Simulation summary

Au2PbS3 [Cc], under uniaxial strain of -0.5% in the [010] direction by PBE -> electron effective mass 0.35 m_e
Co2PtNi [Cmmm] by vdW-DF-C09 -> density of states within about 0.2 eV of the Fermi level 1.125 states/eV per atom, mean Fermi velocity 3.195 10⁵ m/s, spin polarisation near the Fermi level -66.79 %, largest spin moment on one atom 1.632 μB
Al2S3 [R-3c] by PET-MAD-S 1.6 (machine-learned potential) (remark: without LO-TO splitting) -> highest zone-center phonon 425 cm-1
MgGd4Rh [F-43m] by PBE+U -> volume 28.2 Å³/atom
Ni4GeSi3 [Pm], +1.5% uniaxial strain along [100], other dimensions held by GFN1-xTB (tight binding) (remark: doubtful: it relaxed to a cell whose proportions differ from the given one's by over 8%) -> energy relative to the unstrained cell 1.612 meV/atom, uniaxial stress, positive in tension 2.107 GPa
SnSi3O8 [Fmm2], in the unit cell of GeSi3O8 by HSE06@PBE -> computed band gap 5.36 eV
CoCu [Pm-3m] by r2SCAN (remark: doubtful: it includes the strain energy of another functional's geometry) -> energy relative to the P-6m2 structure 198.8 meV/atom
Si3Sn [P-4m2], -0.8% biaxial strain in the (001) plane by LDA -> volume 22.6 Å³/atom
RhCoAl2 [P4/mmm], under uniaxial strain of +1.5% in the [100] direction by PBE -> density of states within about 0.2 eV of the Fermi level 0.394 states/eV per atom, mean Fermi velocity 3.670 10⁵ m/s, energy relative to the unstrained cell 2.318 meV/atom, uniaxial stress, positive in tension 3.999 GPa
B2 CoSi by PW91 (remark: without LO-TO splitting) -> highest zone-center phonon 253 cm-1 [lab value: CoSi (B20 cubic, P213): highest zone-centre phonon 423.4 cm⁻¹ (single crystal, 40 K, inelastic neutron scattering)]
Hf4ZrN5 [I4/m], -0.8% equibiaxial strain in (001) by PET-OMAD-S (machine-learned potential) -> volume 11.3 Å³/atom
Al2CS [P3m1] by PBEsol (remark: without LO-TO splitting) -> highest zone-center phonon 727 cm-1
ZnSiBi2 [P3m1] by PBEsol -> formation energy 0.39 eV/atom
Bi3TiAl2O9 [P4/mmm], at 8 GPa by LDA -> computed band gap 0.00 eV
InAl5N6 [P3m1], in the unit cell of InGa5N6 by TPSS -> electron effective mass 0.27 m_e
Ga3N2P [P3m1], -3% (0001) biaxial strain, out-of-plane dimension fixed by PET-OMAD-S (machine-learned potential) -> energy relative to the unstrained cell 24.09 meV/atom, mean in-plane stress, positive in tension -9.808 GPa
CdZnSSe [Pmm2], under uniaxial strain of +1.6% in the [001] direction by PET-MAD-S 1.6 (machine-learned potential) -> volume 24.0 Å³/atom
AgNiCrF6 [C2/c] by PBE+U -> computed gap between filled and empty bands at the mesh's k-points, which can be wider than the band gap (0 if under 0.1 eV) 2.54 eV
MgCdZn2Te4 [Pm], -2.25% (001) biaxial strain, out-of-plane dimension fixed by PBE -> hole mass (harmonic mean over directions) 0.238 m_e, energy relative to the unstrained cell 10.05 meV/atom, mean in-plane stress, positive in tension -2.211 GPa
Gd2VC4 [Ibam] by PBE+U -> lattice constant a 7.898 Å, lattice constant b 9.633 Å, lattice constant c 5.174 Å
GeO [P4/nmm] by r2SCAN+rVV10 (remark: without LO-TO splitting) -> highest zone-center phonon 517 cm-1
Nb2AlC MAX phase by LDA -> density of states within about 0.2 eV of the Fermi level 0.405 states/eV per atom
AgCd2AlS4 [Pmn2_1], +3% equibiaxial strain in (001) by PBEsol -> volume 23.5 Å³/atom
LiNbNCl [P-6m2], under an applied pressure of 3 GPa by PBE -> density of states within about 0.2 eV of the Fermi level 0.499 states/eV per atom
B2 AuMg [Pm-3m] by revPBE (remark: without LO-TO splitting) -> highest zone-center phonon 181 cm-1
BaSc2SnO6 [R32] by PET-OMat-S (machine-learned potential) -> volume 14.0 Å³/atom
VNbCN [P3m1], -1.5% equibiaxial strain in (11-20) by PBE -> density of states within about 0.2 eV of the Fermi level 0.529 states/eV per atom, mean Fermi velocity 3.536 10⁵ m/s, energy relative to the unstrained cell 9.383 meV/atom, mean in-plane stress, positive in tension -10.04 GPa
W2MoCo [Fm-3m], +0.8% uniaxial strain along [111] by EAM (force field) -> energy relative to the unstrained cell 0.925 meV/atom, uniaxial stress, positive in tension 2.440 GPa
TiGeSiO6 [P2], under uniaxial strain of -1% in the [010] direction by r2SCAN -> energy relative to the unstrained cell 0.366 meV/atom, uniaxial stress, positive in tension -0.623 GPa
MgZn5O6 [Cm], under uniaxial strain of +2.4% in the [100] direction by PBE -> longest distance from Mg to its first shell of neighbours 2.001 Å, mean transverse strain -0.826 %
hexagonal FeSe [P63/mmc], -1.5% biaxial strain in the (0001) plane by PBE -> density of states within about 0.2 eV of the Fermi level 1.137 states/eV per atom, mean Fermi velocity 2.841 10⁵ m/s, spin polarisation near the Fermi level -44.31 %, largest spin moment on one atom 2.200 μB, energy relative to the unstrained cell 3.837 meV/atom, mean in-plane stress, positive in tension -2.442 GPa
CuAl3 [C2/m] by r2SCAN -> bulk modulus 105 GPa